First-principles data

WTi$_3$O$_8$ [P2/m, monoclinic], at 7.5 GPa by LDA (VWN) => density of states N(E) averaged over approximately E$_F$ ± 0.4 eV 0.380 states/eV per atom
ZrTi$_7$N$_8$ [C2/m, monoclinic], (001)-plane biaxial strain: -1% by GGA-PBEsol => density of states N(E) averaged over approximately E$_F$ ± 0.4 eV 0.393 states/eV per atom, strain energy per atom 3.505 meV per atom, mean in-plane normal stress in the tension-positive convention -5.716 GPa
TaMo3Se8 [Imm2], +1% biaxial strain in the (010) plane, other dimensions held by GFN1-xTB (tight binding) => density of states N(E) averaged over approximately E$_F$ ± 0.4 eV 0.312 states/eV per atom, strain energy per atom 2.036 meV per atom, mean in-plane normal stress in the tension-positive convention 1.599 GPa
Ti$_3$Mo$_3$C$_2$N$_4$ [P3m1, trigonal] by optB86b-vdW => density of states N(E) averaged over approximately E$_F$ ± 0.4 eV 0.434 states/eV per atom
MnOTe [Imm2, orthorhombic], (001)-plane biaxial strain: -2% by GGA-PBE => density of states N(E) averaged over approximately E$_F$ ± 0.4 eV 0.377 states/eV per atom, maximum spin magnetic moment on a single atom 3.127 Bohr magnetons
Zr4SeTe7 [P3m1] by rev-vdW-DF2 => density of states N(E) averaged over approximately E$_F$ ± 0.4 eV 0.509 states/eV per atom
Ru2Co2NiSi10 [R3m], -0.75% uniaxial strain along [0001] by GGA-PBE => density of states N(E) averaged over approximately E$_F$ ± 0.4 eV 0.355 states/eV per atom, strain energy per atom 0.598 meV per atom, longitudinal stress in uniaxial tension (+) or compression (−) -1.759 GPa
Pb$_3$P$_2$As$_4$I$_4$ [P3m1, trigonal] by r2SCAN meta-GGA (remark: doubtful) => density of states N(E) averaged over approximately E$_F$ ± 0.4 eV 0.542 states/eV per atom
As$_3$AlB$_2$N$_6$ [Amm2, orthorhombic] by DFT-LDA (remark: doubtful) => density of states N(E) averaged over approximately E$_F$ ± 0.4 eV 0.251 states/eV per atom
AlB$_5$P$_6$ [Amm2, orthorhombic] by GGA-PBEsol => density of states N(E) averaged over approximately E$_F$ ± 0.4 eV 0.066 states/eV per atom
Ru2ZrN3 [P-3m1] by WC => density of states N(E) averaged over approximately E$_F$ ± 0.4 eV 0.642 states/eV per atom
CaMg4Zr [P-6m2] by GGA-PBE => density of states N(E) averaged over approximately E$_F$ ± 0.4 eV 0.983 states/eV per atom
TaVNbCN$_2$ [Amm2, orthorhombic], (010)-plane biaxial strain: +3% by SCAN => density of states N(E) averaged over approximately E$_F$ ± 0.4 eV 0.281 states/eV per atom
Pb$_3$HfNb$_2$O$_9$ [Cmmm, orthorhombic] by r2SCAN meta-GGA => density of states N(E) averaged over approximately E$_F$ ± 0.4 eV 0.299 states/eV per atom
MoZr$_2$TiSi$_8$ [Amm2, orthorhombic], +1.2% [100]/[001] shear strain by r2SCAN meta-GGA => density of states N(E) averaged over approximately E$_F$ ± 0.4 eV 0.415 states/eV per atom, strain energy per atom 0.673 meV per atom, shear stress 1.172 GPa
Re$_2$MoO$_9$ [Cmmm, orthorhombic] by TPSS (remark: doubtful) => density of states N(E) averaged over approximately E$_F$ ± 0.4 eV 0.304 states/eV per atom
Zr$_3$Al$_3$C$_5$ [P6$_3$/mmc, hexagonal] by SCAN => density of states N(E) averaged over approximately E$_F$ ± 0.4 eV 0.086 states/eV per atom
Mn$_2$GaAlSn$_2$ [P4mm, tetragonal], spin polarization neglected by GGA-PBE => density of states N(E) averaged over approximately E$_F$ ± 0.4 eV 1.132 states/eV per atom, ΔE vs. FM start 313.6 meV per Mn atom
L10 PtFe [P4/mmm, tetragonal] by GGA-PBE => density of states N(E) averaged over approximately E$_F$ ± 0.4 eV 1.046 states/eV per atom, maximum spin magnetic moment on a single atom 2.875 Bohr magnetons; vs experiment: ordered moment = 2.8 μB (for Fe, by neutron diffraction, on a bulk sample)
Ba$_2$Zr$_2$Pt$_3$O$_8$ [I4/mmm, tetragonal] by GGA-PBE (remark: doubtful) => density of states N(E) averaged over approximately E$_F$ ± 0.4 eV 0.495 states/eV per atom
Ca4Mg7Zn [Amm2], +2% biaxial strain in the (001) plane by rSCAN => density of states N(E) averaged over approximately E$_F$ ± 0.4 eV 0.614 states/eV per atom
Sn$_4$S$_4$Se$_3$Te [P3m1, trigonal] by PBE+D3(BJ) => density of states N(E) averaged over approximately E$_F$ ± 0.4 eV 0.161 states/eV per atom
HfZr4Ti3Si8 [Pm], +1.5% biaxial strain in the (001) plane by WC => density of states N(E) averaged over approximately E$_F$ ± 0.4 eV 0.382 states/eV per atom
HfZr$_3$N$_4$ [C2/m, monoclinic], under uniaxial strain of +1.2% in the [100] direction by GGA-PBEsol => density of states N(E) averaged over approximately E$_F$ ± 0.4 eV 0.318 states/eV per atom, strain energy per atom 1.760 meV per atom, longitudinal stress in uniaxial tension (+) or compression (−) 3.959 GPa
Zr$_4$GeBi$_7$ [Pm, monoclinic] by GGA-PBEsol => density of states N(E) averaged over approximately E$_F$ ± 0.4 eV 0.385 states/eV per atom
Hf$_2$TaC$_3$ [C2/m, monoclinic] by GGA-PBEsol => density of states N(E) averaged over approximately E$_F$ ± 0.4 eV 0.233 states/eV per atom, energy measured from that of the C2/m ordering with an unlike-pair fraction of 50% -2.235 meV per atom
CoNiCuAl3 [Cmcm] by r²SCAN+rVV10 => density of states N(E) averaged over approximately E$_F$ ± 0.4 eV 0.469 states/eV per atom
HfTaNbN3 [P21/m], -2.4% uniaxial strain along [100] by WC => density of states N(E) averaged over approximately E$_F$ ± 0.4 eV 0.307 states/eV per atom
InAg3O2 [Cmce], -1.5% biaxial strain in the (100) plane by PBE+D3(BJ) => density of states N(E) averaged over approximately E$_F$ ± 0.4 eV 0.112 states/eV per atom
CaMgPt$_6$O$_8$ [Pm$\bar{3}$, cubic] by GGA-PBEsol => density of states N(E) averaged over approximately E$_F$ ± 0.4 eV 0.201 states/eV per atom
Pb$_4$C$_3$Ge [P6$_3$mc, hexagonal] by rev-vdW-DF2 => density of states N(E) averaged over approximately E$_F$ ± 0.4 eV 0.245 states/eV per atom
Ag$_2$In [Pmm2, orthorhombic], (100)-plane biaxial strain: -1.2% by GGA-PBE => density of states N(E) averaged over approximately E$_F$ ± 0.4 eV 0.307 states/eV per atom, mean in-plane normal stress in the tension-positive convention -1.218 GPa